Calculated properties

* ordered InSe0.5S0.5 (space group R3m), nanosheet, 2-layer: HSE06 calculated direct band gap 2.061 eV
* rock-salt PbTe (space group Fm-3m), (001) surface, 9.8 Å film: PBE calculated direct band gap 0.856 eV [experiment: bulk PbTe (rocksalt, Fm-3m): smallest direct gap = 0.32 eV (300 K)]
* ordered Mg0.5Zn0.5Te (space group R3m), (11-20) facet, 4.4 Å thick layer: PBE0@PBE calculated direct band gap 4.126 eV
* In3AlP4 (space group P3m1), (11-20) surface, 8.1 Å film: HSE06@PBE calculated direct band gap 2.445 eV [experiment: In3AlP4 (alloy, P63mc): band gap = 2.05 eV (nanostructure, 300 K, cathodoluminescence)]